Task: estimate the PET-OMAD-S (machine-learned potential) result for AsBiGa2 (I-42d).
Answer: average volume per atom 26.8 Å³/atom

Q: What does DFT (LDA) give for Rh (Fm-3m) (+2.4% uniaxial strain along [111])?
A: The average volume per atom is 13.4 Å³/atom.
As measured, unstrained Rh (Fm-3m) has a volume of 13.75 Å³/atom (diffraction).

Task: estimate the DFT-HSE06 result for Si3C4 (C2/m) (+1.5% shear strain between [100] and [010]).
Answer: calculated minimum direct band gap 2.352 eV, direction-averaged hole mass m_h (harmonic mean) 0.441 m_0, strain-induced change in total energy 1.464 meV atom⁻¹ and tangential stress 3.299 GPa

Q: What does DFT-PBEsol give for CoCu (P-3m1) (at 5 GPa)?
A: The volume strain ε_V is -2.376 %.